DFT results

When LuNi3Si2 [#191] is calculated with r²SCAN+rVV10, the density of states within about 0.2 eV of the Fermi level is 0.610 states/eV per atom.
We ran SCAN on AlGaS2Te [#78] (remark: doubtful: it includes the strain energy of another functional's geometry) and found that its energy relative to the Pmm2 order is -0.446 meV/atom.
We ran SevenNet-0+D3(BJ) (machine-learned potential) on Kr [#194] and found that its volume is 52 Å³/atom.
We ran LDA on FeZn2 [I4/mmm] (spins up-up-down) and found that its magnetic moment is 0.3 μB/atom.
When BiSeBr [#186] is calculated with RPA@r²SCAN, the formation energy is -0.6 eV/atom.
We ran PBEsol+DMFT on Nb2MnCu9 [P4/mmm] (remark: not the ground state) and found that its largest lasting moment of a d shell in the paramagnet is 3.613 μB and its largest instantaneous moment of a d shell is 3.719 μB.
When Cs2NiCl5 [#123] is calculated with HSE06, the volume is 34 Å³/atom.
When ordered Ba0.25Ca0.75MgPH [#107] is calculated with r2SCAN, the lattice constant a is 5.873 Å, the lattice constant c is 17.36 Å, the density is 2.678 g/cm³ and the mean distance to the nearest neighbour is 2.462 Å.
When V2PdAuS4 [P-3m1] is calculated with PET-MAD-S 1.6 (machine-learned potential), the volume is 16 Å³/atom.
When ScInS2 [#194] is calculated with LDA, the computed smallest direct gap is 1.303 eV.
When SbB3P3As [#8] (keeping the AlB3P3As lattice) is calculated with r2SCAN, the density of states within about 0.2 eV of the Fermi level is 0.159 states/eV per atom.
When YScSe2O6F2 [#6] (biaxially strained by +1.6% in the (010) plane) is calculated with GLLB-SC, the computed band gap is 6.4 eV.
We ran r2SCAN on ordered Mg0.5Hg0.5Te [#31] and found that its electron effective mass is 0.11 m_e.
When C6H2Br4 [#14] is calculated with r²SCAN+D3(BJ) (remark: doubtful: it includes the strain energy of another functional's geometry), the formation energy is 0.0 eV/atom.
When Si5CSn4 [#160] (pressurized to 1.5 GPa) is calculated with r2SCAN, the computed band gap is 0.0 eV.
When Pb4P5N3 [#146] is calculated with r2SCAN, the computed band gap is 0.0 eV.
When SrAlB2O6 [#148] is calculated with MACE-MPA-0 (machine-learned potential) (remark: without LO-TO splitting), the highest zone-center phonon is 1099 cm-1.
We ran SOGGA on HfTi3C3Si [R3m] and found that its computed band gap is 0.0 eV.
We ran HSE06 on SrLa2HfO6 [#148] and found that its formation energy is -3.5 eV/atom.
We ran r2SCAN on Rb2CuAuC4 [#123] and found that its lattice constant a is 4.497 Å, its lattice constant c is 10.11 Å, its density is 3.895 g/cm³ and its mean distance to the nearest neighbour is 1.904 Å.
We ran WC on Zn3STe2 [#1] and found that its electron effective mass is 0.08 m_e.
When La2VAlO6 [P4/mmm] is calculated with PBEsol, the formation energy is -3.2 eV/atom.
We ran r²SCAN+D3(BJ) on C20H17N3O3 [#1] and found that its volume is 9 Å³/atom. Experiment gives C20H17N3O3 (P1) a volume of 10.45 Å³/atom (293 K, diffraction).
We ran LDA on CrAu2 [#139] and found that its density of states within about 0.4 eV of the Fermi level is 0.739 states/eV per atom, its largest spin moment on one atom is 3.252 μB, its magnetocrystalline anisotropy (positive for an easy axis) is -0.019 meV/atom, its magnetocrystalline anisotropy per volume (positive for an easy axis) is -0.192 MJ/m³ and its orbital moment of the most magnetic element is -0.045 μB.
When β-O (biaxially strained by -2% in the (0001) plane) is calculated with LDA, the volume is 14 Å³/atom.
We ran r²SCAN+D4 on ordered AlP0.5As0.5 [#166] (remark: doubtful: it includes the strain energy of another functional's geometry) and found that its formation energy is -0.3 eV/atom.
When La3Au3Sb2AsH3 [#146] is calculated with PET-MAD-S 1.6 (machine-learned potential), the bulk modulus is 70 GPa.
We ran WC on In3Al4AsBi6 [#160] and found that its computed band gap is 0.0 eV.
When HfTi2PdNi3P4 [#6] (keeping the HfTi2PdNi3As4 lattice) is calculated with HSE03, the density of states within about 0.4 eV of the Fermi level is 0.237 states/eV per atom.
We ran MACE-MPA-0 (machine-learned potential) on Nb5Ga2C3 [#166] and found that its elastic constant C44 is 122.9 GPa, its Poisson's ratio (Hill average) is 0.286, its longitudinal speed of sound in a polycrystal is 6.652 km/s, its transverse speed of sound in a polycrystal is 3.642 km/s and its elastic Debye temperature is 500.8 K.
We ran LDA on Au2SiO3 [#11] (remark: doubtful: it includes the strain energy of another functional's geometry) and found that its formation energy is -1.3 eV/atom.
We ran PBEsol on LiMgPtAs [#216] and found that its bulk modulus is 99 GPa.